First-principles data

LDA gives Ca3HfZr2Sb6 in Cm (remark: doubtful: it includes the strain energy of another functional's geometry) a ΔHf of -0.77 eV per atom.
r2SCAN gives W₄VC₅ in P6̄m2, no. 187 an average volume per atom of 10.2 Å3/atom.
PBEsol gives half-Heusler TiFeTe a calculated minimum vertical band gap of 1.504 eV.
PET-OMat-S (machine-learned potential) gives HfZrTiN₃ in P6₃mc, no. 186 a lowest optical phonon frequency at Γ (imaginary shown as negative) of 54.59 cm^-1.
PBEsol predicts that GeSi5 in Imm2 (at 6 GPa) has an average volume per atom of 19.3 Å3/atom.
HSE06 predicts that Ti₃TaC₂ in R3̄m, no. 166 has an average volume per atom of 13.2 Å3/atom.
PET-OMAD-S (machine-learned potential) gives Mg3Hf4Zr2 in P-1 a transverse elastic wave velocity in the polycrystal of 1.944 km s⁻¹ and a θD^el of 230.0 K.
HSE06 gives Mn₂RuC₆P₆ in P3̄1m, no. 162 (remark: not the ground state) a Voigt–Reuss–Hill shear modulus of 6.40 GPa, a Hill-averaged Young's modulus of 17.49 GPa, a single-crystal elastic constant C11 of 40.63 GPa, a single-crystal elastic constant C12 of 22.53 GPa, a single-crystal elastic constant C13 of 15.21 GPa and a single-crystal elastic constant C33 of 23.32 GPa.
HSE12s gives rock-salt tantalum carbide in Fm3̄m, no. 225 a density of states N(E) averaged over approximately EF ± 0.2 eV of 0.256 states/eV per atom and a Fermi velocity averaged over the Fermi surface of 11.74 10⁵ m/s.
PBEsol predicts that Mg₂NbPd₂Au in I4/mmm, no. 139 has a density of states N(E) averaged over approximately EF ± 0.4 eV of 0.466 states/eV per atom, a Voigt–Reuss–Hill shear modulus of 59.26 GPa, a Hill-averaged Young's modulus of 154.2 GPa, a maximum phonon frequency at Γ (simulation cell) of 335.6 cm^-1, a Mg₂NbPd₃–Mg₂NbAu₃ mixing energy (P4/mmm endmembers as reference) of 1.615 meV per atom and a Poisson's ratio from the Hill-averaged bulk and shear moduli of 0.301.
PBEsol gives ZrNiZnAl in P-3m1 a lowest optical phonon frequency at Γ (imaginary shown as negative) of 115.7 cm^-1, a phonon resistivity ρph perpendicular to c at room temperature of 55.42 uOhm cm, a phonon-limited electrical resistivity ρc at room temperature of 58.27 uOhm cm, an electron-phonon coupling constant λ of 0.381 and a mean free path of electrons at room temperature of 5.471 nm.
r2SCAN gives ZnCrO4 in P2/c (remark: without LO-TO splitting) an ω_max(Γ) of 874 cm^-1.
AM05 gives CoPdAu₂In in P3m1, no. 156 (remark: not the ground state) a magnetization M of 0.38 μ_B/atom.
r2SCAN gives Si4GeSn3 in R3m (-1% biaxial strain in the (0001) plane) a length of lattice vector a of 4.102 angstrom, a c of 41.47 angstrom, a theoretical density of 4.460 g/cm³, a mean NN distance of 2.488 angstrom, a shortest bond length from Sn to its first coordination sphere of 2.549 angstrom and a maximum first-shell bond length around tin of 2.708 angstrom.
MACE-MPA-0 (machine-learned potential) gives CuFeI₄ in I4̄, no. 82 (remark: not the ground state) a single-crystal elastic constant C44 of 6.76 GPa, a Poisson's ratio from the Hill-averaged bulk and shear moduli of 0.146, a longitudinal wave speed cL in a polycrystal of 1.601 km s⁻¹, a transverse elastic wave velocity in the polycrystal of 1.031 km s⁻¹ and a θD^el of 98.00 K.
As measured, Pt2Si (I4/mmm) has a volume of 15.49 Å³/atom (diffraction). r2SCAN gives tetragonal diplatinum silicide an average volume per atom of 15.4 Å3/atom.
HSEsol gives ordered Ca₄Sn₀.₅Ge₀.₅P in I4/mmm, no. 139 an average volume per atom of 29.1 Å3/atom.
r2SCAN gives WRu₃Al₂ in P4/mmm, no. 123 (-2% isotropic strain within the (100) plane) (remark: without LO-TO splitting) an ω_max(Γ) of 394 cm^-1.
HSE06 predicts that TiMo₂ in Cmmm, no. 65 has a density of states N(E) averaged over approximately EF ± 0.2 eV of 0.819 states/eV per atom.
PBEsol gives ordered Hg₀.₅Zn₀.₅S in Cm, no. 8 an average volume per atom of 22.0 Å3/atom.
PET-OMat-S (machine-learned potential) predicts that SrAu₂InSn in Imm2, no. 44 has an average volume per atom of 25.9 Å3/atom.
r2SCAN+D3(BJ) predicts that WTa₂S₅Te in P3m1, no. 156 (remark: without LO-TO splitting) has an ω_max(Γ) of 419 cm^-1.
PBEsol gives Mo4Ni3 in P6/mmm a density of states N(E) averaged over approximately EF ± 0.2 eV of 1.125 states/eV per atom, a Voigt–Reuss–Hill shear modulus of 104.3 GPa, a Hill-averaged Young's modulus of 277.4 GPa, a single-crystal elastic constant C11 of 408.9 GPa, a single-crystal elastic constant C12 of 246.1 GPa and a single-crystal elastic constant C13 of 146.2 GPa.
revM06 gives AgZnPO₄ (silver zinc phosphate) in I4̄, no. 82 (-1.6% isotropic strain within the (001) plane) a calculated bandgap energy of 5.82 eV.
r2SCAN+rVV10 predicts that CaYSeS in R3m, no. 160 ([0001]–[11̄00] shear strain: +2.4%) has a calculated bandgap energy of 0.00 eV.
LDA gives MgZn₂Cl₆ in C2/m, no. 12 a calculated bandgap energy of 4.28 eV.
rVV10 gives Sc3SbSe2Te4 in R3m a CBM effective mass of 0.78 m0.
rVV10 gives TlGaO₂Cl₂ in C2/c, no. 15 a bulk modulus B0 of 36 GPa.
LDA gives MgCu₄In in F4̄3m, no. 216 a density of states N(E) averaged over approximately EF ± 0.2 eV of 0.456 states/eV per atom.
PBEsol gives ScNbO₄ (scandium niobate) in Cmc2₁, no. 36 (remark: doubtful) a hole effective mass mh* harmonically averaged over directions of 1.617 m0.
HSE06 predicts that ScCo2Sn in Fm-3m (+3% biaxial strain in the (001) plane, other dimensions held) (remark: doubtful) has a lowest optical phonon frequency at Γ (imaginary shown as negative) of 135.9 cm^-1.
PBEsol gives ScCu4In in F-43m (+2.4% uniaxial strain along [001], other dimensions held) (remark: without LO-TO splitting) an ω_max(Γ) of 299 cm^-1.